Calculated properties

With r2SCAN meta-GGA, we obtain for Co2NiSi in F-43m an average volume per atom of 10.8 Å^3/atom.
With r2SCAN+rVV10, we obtain for Bi2MgO4 in P42/mbc a density ρ of 7.60 g/cc, a decomposition energy (negative if stable) of 23 meV per atom and an E_coh of 4.42 eV per atom.
With r2SCAN meta-GGA, we obtain for ZnGa2SiAs4 in I-42m a density ρ of 5.00 g/cc, a decomposition energy (negative if stable) of 1 meV per atom and an E_coh of 3.28 eV per atom.
With r2SCAN meta-GGA, we obtain for KNbO3 in Amm2 a density ρ of 4.59 g/cc, a decomposition energy (negative if stable) of -65 meV per atom and an E_coh of 5.94 eV per atom. Experimentally, it has a density of 4.62 g/cm³ (distorted perovskite).
With r2SCAN+rVV10, we obtain for Bi2Se2S in Pnma a bulk modulus K of 36 GPa.
With r2SCAN meta-GGA, we obtain for K16Mo7O29 in Pm an average volume per atom of 19.5 Å^3/atom.
Calculations on Ag12Hg6PdGe5S24 in P1 with r2SCANh yield a net spin moment of 0.00 μ_B/atom.
Calculations on AlIrCl6 in R3 with r2SCAN+rVV10 yield a net spin moment of 0.00 μ_B/atom.
Calculations on Na2Li2Ru7Ga2Al6 in I4/mmm with r2SCAN+rVV10 yield a ΔH_f of -0.49 eV per atom.
Calculations on layered LiCrO2 in R-3m with r2SCAN+U yield a site magnetic moment (max.) of 2.41 μB, a μ_0M of 0.00 T and an energy of the lowest non-ferromagnetic order relative to the ferromagnetic state of -45 meV per magnetic atom. In experiments on it, the ordered moment is 2.68 μB (for Cr, give or take 0.13).
With r2SCAN meta-GGA, we obtain for Bi2TiO5(150) surface in P1 a surface energy σ of 0.79 J/m^2.
With HSE06 hybrid DFT, we obtain for BaBi4Ti4O15 in Cmc21 a computed band-gap energy of 4.11 eV. Experiment gives it an optical gap of 3.2 eV (orthorhombic Aurivillius, direct, UV-vis absorption).
With r2SCAN meta-GGA, we obtain for TiPd4Zn3(321) surface in Im-3m a surface energy σ of 1.40 J/m^2.
Calculations on Ba6Al12O23(O2) in C2 with derived from HSE06, and from the study of self-trapping (r2SCAN, with the carrier's self-interaction removed), with any spin-orbit correction yield a computed conduction band minimum relative to the small hole polaron level, with any spin-orbit correction to E_g of 2.81 eV.
Calculations on Sb2As2OSe2S3 in P-1 with r2SCAN+D4 yield a computed band-gap energy of 2.04 eV.
Calculations on LuTa2B6(10-11) surface in R-3m with r2SCAN meta-GGA yield a WF of 3.19 eV.
Calculations on Rh3Ge2 in P-3m1 with r2SCAN meta-GGA yield a density ρ of 10.05 g/cc, a decomposition energy (negative if stable) of -12 meV per atom, an E_coh of 5.32 eV per atom and an electronic density of states at the Fermi level N(E_F) of 0.27 per eV per atom.
With r2SCAN meta-GGA, we obtain for interstitial hydrogen in chalcopyrite MgSnP2 a H binding energy (one added atom) of -1.42 eV, a ΔV_rel(H_i) of 9.1 Å^3 and a net cell magnetic moment change ΔM for one added H atom of 1 μB.
Calculations on KTlLa4O4Te3 in I4mm with GGA-PBEsol yield a bulk modulus K of 42 GPa.
Calculations on LiSi2BO6 in I-42d with r2SCAN meta-GGA yield a computed direct band gap of 7.04 eV.
Calculations on AcSBr in R-3m with r2SCAN+rVV10 yield an area-weighted mean surface energy from the Wulff construction of 0.32 J/m^2, a percentage area of the main crystallographic form in the equilibrium habit of 51 %, a particle flatness (Wulff model) of 2.26, a degree of elongation of the equilibrium particle shape of 1 and an E_form (5 nm NP) of -2.375 eV per atom.
With r2SCAN meta-GGA, we obtain for β-Ba3Ge4 in P42/mnm a computed direct band gap of 0.17 eV.
With r2SCAN meta-GGA, we obtain for Nb7C6(12-32) surface in R-3 a surface energy σ of 1.85 J/m^2.
With an optimally tuned hybrid (PBE-based), we obtain for Li2SrGeS4 in I-42m a tuned SR EXX fraction of 33.1 % and a Wannier spread Ω of the orbital used for tuning of 2.14 Å².
With r2SCAN+rVV10, we obtain for ZnAs2O4 in P21/c a net spin moment of 0.00 μ_B/atom.
Calculations on Ag2HgGeS4 in Pc with HSE06 hybrid DFT yield a computed band-gap energy of 1.58 eV.
With r2SCAN meta-GGA, we obtain for Co2MnGe in Fm-3m a site magnetic moment (max.) of 3.17 μB, a μ_0M of 1.27 T, an absolute DOS spin polarization at E_F of 81 % and an energy of the lowest non-ferromagnetic order relative to the ferromagnetic state of 149 meV per magnetic atom. Experimentally, Co2MnGe (Fm-3m) has an ordered moment of 3.25 μB (for Mn, XMCD) and a saturation magnetisation of 1.307 T (bulk).
Calculations on K2Dy2Cu4Sc2S9 in C2/m with r2SCAN meta-GGA yield a shear modulus G of 39 GPa and a Young's modulus of 97 GPa.
Calculations on Cs2Mg5(BF4)12 in P-1 with r2SCAN meta-GGA yield a ΔH_f of -3.27 eV per atom.
Calculations on Zr4GaC3 in P63/mmc with r2SCAN meta-GGA yield an average volume per atom of 15.1 Å^3/atom.
With r2SCAN meta-GGA, we obtain for Ta7Nb12N20 in P-6m2 a bulk modulus K of 339 GPa.
Calculations on K2Hg(11-23) surface in P63/mmc with r2SCAN+rVV10 yield a surface energy σ of 0.08 J/m^2.